Crystal; Space group; Case; Theory; Remark; Result; measured
N₄TaTi₂W; P3m1; -3% (0001) biaxial strain; GGA-PBEsol; -; "cell parameter a 2.791 Å; unit-cell edge length c 11.22 Å; crystal density 11.33 g/cc; average nearest-neighbor distance 2.111 Å; distance from nitrogen to the closest atom in its first coordination shell 2.085 Å; maximum first-shell bond length around nitrogen 2.215 Å"; -
Ga5P4As; I-4m2; -; rSCAN; -; V/N 20.7 Å³ per atom; -
1T-HfSe₂; P3̄m1; uniaxial strain ∥ [112̄0]: -0.5%; DFT-LDA; without LO-TO splitting; highest-frequency Γ mode without LO–TO splitting 220 cm^-1; -
FTi; P4₂/mmc; at a pressure of 10 GPa; GGA-PBEsol; -; "density of states N(E) averaged over approximately E_F ± 0.2 eV 0.979 states/eV per atom; average electron speed at the Fermi level 2.673 10⁵ m/s"; -
Pt5InPb; P4/mmm; -; PET-OMat-S (machine-learned potential); -; "G_Hill 47.11 GPa; VRH Young's modulus 127.8 GPa; elastic stiffness constant C11 190.5 GPa; elastic stiffness constant C12 132.5 GPa; elastic stiffness constant C13 122.3 GPa; elastic stiffness constant C33 204.0 GPa"; -
Zr2CrSi6; C222; -1.2% biaxial strain in the (100) plane; MACE-MPA-0 (machine-learned potential); -; "E_strained − E_unstrained 4.550 meV atom⁻¹; mean in-plane stress σ_∥ (positive = tensile) -4.206 GPa"; -
AsF₂KSn₂; P6̄m2; at a pressure of 2 GPa; rev-vdW-DF2; -; V/N 22.0 Å³ per atom; -
Mo₃N₄Ta; P2/m; -; DFT-LDA; doubtful: it includes the strain energy of another functional's geometry; E_f -0.97 eV atom⁻¹; -
Ge₂O₆TaY; P4/mmm; -; MACE-MPA-0 (machine-learned potential); -; E_f -1.97 eV atom⁻¹; -
CSn; P3m1; -; GGA-PBEsol; -; density of states N(E) averaged over approximately E_F ± 0.2 eV 0.104 states/eV per atom; -
IIn; Cmcm; uniaxial strain ∥ [010]: +0.8%; HSE06@PBE; -; calculated band gap E_g 1.69 eV; -
SnGeSi2O8; Pm; +1.6% uniaxial strain along [001]; GGA-PBEsol; -; electron band mass 0.32 m_0; -
chalcopyrite CuGaTe2; I-42d; -; PET-OMAD-S (machine-learned potential); without LO-TO splitting; highest-frequency Γ mode without LO–TO splitting 202 cm^-1; -
GeO₄Ti; P4̄2₁m; -1.5% (001) biaxial strain; r²SCAN; -; "cell parameter a 4.428 Å; unit-cell edge length c 5.949 Å; crystal density 5.253 g/cc; average nearest-neighbor distance 1.895 Å; distance from titanium to the closest atom in its first coordination shell 1.931 Å; maximum first-shell bond length around titanium 1.962 Å"; -
FRb; -; nanosheet; r²SCAN; -; "average nearest-neighbor distance 2.764 Å; separation of the outermost nuclei along the surface normal 2.862 Å; cell parameter a 3.910 Å; average nearest-neighbor distance at the 5-coordinate Rb site 2.766 Å"; -
CdLi₂S₄Sn; I4̄2m; -; r²SCAN; -; calculated lowest direct band-gap energy E_dir 2.404 eV; CdLi2S4Sn (orthorhombic, Pmn21): band gap = 3.26 eV
AlAsGaSb; P3m1; -; MACE-MPA-0 (machine-learned potential); -; E_f -0.27 eV atom⁻¹; -
B₂CoFe; Amm2; uniaxial strain ∥ [100]: +1%; GGA-PBE; -; "cell parameter a 3.032 Å; cell parameter along the b axis 2.854 Å; unit-cell edge length c 7.292 Å; crystal density 7.179 g/cc; average nearest-neighbor distance 1.970 Å; distance from boron to the closest atom in its first coordination shell 1.847 Å"; -
CdF₄Sr; P4/mmm; -; r²SCAN; doubtful: it includes the strain energy of another functional's geometry; E_f -3.35 eV atom⁻¹; -
Al7Te10; R32; -; GGA-PBE; -; "crystal density 4.213 g/cc; average nearest-neighbor distance 2.630 Å; cell parameter a 14.82 Å; unit-cell edge length c 18.21 Å; average nearest-neighbor distance at the 4-coordinate Al site 2.669 Å"; a = 14.395, c = 17.932 Å (crystal structure determination)
MoReS4; P-6m2; -; DFT-LDA; -; V/N 16.6 Å³ per atom; -
AuSbTe₂; R3m; -; GGA-PBE; -; "density of states N(E) averaged over approximately E_F ± 0.2 eV 0.568 states/eV per atom; average electron speed at the Fermi level 8.679 10⁵ m/s"; -
CoGe₂MnRu₂; P3m1; in the MnFe₂CoGe₂ lattice; GGA-PBEsol; -; "density of states N(E) averaged over approximately E_F ± 0.2 eV 0.417 states/eV per atom; spin polarization near the Fermi level 78.49 %; largest single-site spin moment (m_max) 2.859 Bohr magnetons"; -
Cu4ScGa3O8; P-3m1; -; MACE-MPA-0 (machine-learned potential); -; bulk modulus 124 GPa; -